Calculated properties

According to HISS, Y2ZrP3 [Fmmm, No. 69] has a theoretical band-gap energy of 0.00 eV.
According to r2SCAN meta-GGA, cadmium carbodiimide [I-42d, No. 122] (+0.75% biaxial strain in the (100) plane) has a theoretical band-gap energy of 2.79 eV.
According to HSE06 hybrid DFT, RuNi2Ag [R-3m, No. 166] has a theoretical band-gap energy of 0.00 eV.
According to DFT-LDA, Mg2HfZn3 [P4/mmm, No. 123] has a theoretical band-gap energy of 0.00 eV.
At the DFT (PBEsol) level, NiAs-type aluminium arsenide [P6_3/mmc, No. 194] (+2.4% biaxial strain in the (0001) plane) shows a theoretical band-gap energy of 0.00 eV. In the lab, unstrained AlAs (F-43m) shows a band gap of 2.16 eV.
According to HSE06+D3(BJ), VMnSe2 [P-4m2, No. 115] has a theoretical band-gap energy of 0.00 eV.
According to evGW0@r2SCAN, Al2Se5 [I4/m, No. 87] has a theoretical band-gap energy of 2.74 eV.
According to WC, ordered In0.5Al0.5Zr3 [P4/mmm, No. 123] has a theoretical band-gap energy of 0.00 eV.
According to r2SCAN meta-GGA, zirconium(IV) oxide [Pbca, No. 61] (on the lattice of SnO2) has a theoretical band-gap energy of 4.49 eV. Experimentally, unstrained ZrO2 (phase not stated) has a band gap of 5.8 eV.
According to HSE06 hybrid DFT, TiMoN2 [P-6, No. 174] (on the lattice of ZrMoN2) has a theoretical band-gap energy of 0.00 eV.
According to HSE06 hybrid DFT, HfMoVN3 [Imm2, No. 44] has a theoretical band-gap energy of 0.00 eV.
According to HSEsol+SOC, Ba2AuCu [Amm2, No. 38] has a theoretical band-gap energy of 0.00 eV.
According to sX-LDA, GeSe [P3m1] (on the lattice of GeS) has a theoretical band-gap energy of 0.00 eV. In the lab, unstrained GeSe (Pnma) shows a band gap of 1.0 eV (single crystal, optical absorption).
According to SCAN, Ta2HfMoP4 [Pmm2, No. 25] has a theoretical band-gap energy of 0.00 eV.
At the evGW0@PBEsol level, MgCd5S2Te4 [P3m1, No. 156] (at 6 GPa) shows a theoretical band-gap energy of 1.01 eV.
According to BLYP, Mg4PdCu [I422, No. 97] has a theoretical band-gap energy of 0.00 eV.
According to HSE06 hybrid DFT, Ga3P2Sb [I-4m2, No. 119] (at 1.5 GPa) has a theoretical band-gap energy of 1.33 eV. In experiments on Ga3P2Sb (alloy, F-43m), the band gap is 1.7 eV (film, spectroscopic ellipsometry).
According to HSE06 hybrid DFT, strontium hafnium oxide [C2/m, No. 12] has a theoretical band-gap energy of 5.26 eV. In the lab, SrHfO3 (cubic perovskite, Pm-3m) shows a band gap of 6.1 eV.
According to v2-sregTM, MgTiAu2 [P6_3/mmc, No. 194] (on the lattice of MgScAu2) has a theoretical band-gap energy of 0.00 eV.
According to DFT-LDA, ordered HfSi0.75Ge0.25 [Pmm2, No. 25] has a theoretical band-gap energy of 0.00 eV.
At the AM05 level, AlB3N4 [P-43m] (at 8 GPa) shows a theoretical band-gap energy of 3.46 eV.
According to HSE06 hybrid DFT, ordered Cd0.75Hg0.25SbAs0.5P0.5 [Cm, No. 8] has a theoretical band-gap energy of 0.00 eV.
According to HSE12, ZrTi4NbN6 [P3m1, No. 156] has a theoretical band-gap energy of 0.00 eV.
At the HISS+SOC level, La3SbBiAs [C2/c, No. 15] (at 0.5 GPa) shows a theoretical band-gap energy of 0.00 eV.